- Ti3TaNi2Al6 in P2/m, (100) surface, 6.7 Å film: GGA-PBEsol surface energy σ 1.8 J m⁻²
- B<sub>2</sub>CSe in R3m, two-dimensional crystal, N = 3 layers: HSE06@PBE (remark: doubtful) electron affinity (EA) 3.2 eV
- lithium bismuth iodide LiBiI<sub>4</sub> in Imma, (110)-oriented surface, 6.3 Å thick: HSE (remark: doubtful: differences from other cells or methods may come from unequal k-meshes, smearings or other settings) calculated E<sub>gap</sub> 3.0 eV
- GaAl3P2As2 in P1, neutral P-on-As antisite (next to 2 Al and 2 Ga), 32-atom cell: r²SCAN calculated width of the largest electronic gap close to E<sub>F</sub> 1.819 eV, calculated energy gap between occupied and unoccupied states 1.819 eV
- 2H-MoSSe in P6<sub>3</sub>mc, neutral vacancy on the Se sublattice, +1.5% biaxial strain in the (0001) plane, 24-atom supercell: PBE+D3(BJ) mean radial displacement of the defect's first coordination shell (positive outward) -0.036 angstrom, largest displacement magnitude among host-lattice atoms 0.044 angstrom
- ZnCdV2O7 in C2: SevenNet-0 (machine-learned potential) volume 14 A^3/atom
- InGaSSe in P3m1, Br atom occupying a S lattice site (next to 3 In), 1/8 substitution: MACE-MPA-0+D3(BJ) (machine-learned potential) energy of substitution -0.1 eV
- Zn2SSe in R3m, (11-20) surface, 5.8 Å film: HSE06@PBE electron affinity (EA) 3.4 eV
- palladium nickel silicide PdNiSi<sub>2</sub> in Pmmn: PET-OMat-S (machine-learned potential) lowest optical phonon frequency at Γ (imaginary shown as negative) 88.24 cm^-1
- iridium platinum silicide IrPtSi<sub>2</sub> in Pmc2<sub>1</sub>: PET-OMAD-S (machine-learned potential) E<sub>form</sub> -0.8 eV/atom
- cubic BAs(110) slab, 10.2 Å thick: GGA-PBE E<sub>vac</sub> − E<sub>VBM</sub> 5.1 eV
- PtNiGeSi(010) slab in Pmn2<sub>1</sub>, 10.8 Å thick: r²SCAN surface energy σ 1.6 J m⁻²
- tin zirconium platinum sulfide Sn<sub>2</sub>ZrPtS<sub>8</sub>, two-dimensional crystal: GGA-PBE E<sub>vac</sub> − E<sub>VBM</sub> 6.4 eV
- SnSb<sub>2</sub>S<sub>2</sub>Te<sub>2</sub>(10-11) slab in R-3m, 3.5 Å thick: DFT-LDA (remark: doubtful) vacuum work function 4.8 eV
- BP in P6<sub>3</sub>/mmc: DFT-LDA volume 15 A^3/atom [lab value: BP (F-43m): volume = 11.68 Å³/atom (diffraction)]
- RuO2 in P42/mnm, (001) surface, 4.6 Å film: GGA-PBE (remark: doubtful: it includes the strain energy of another functional's geometry) surface energy σ 2.0 J m⁻²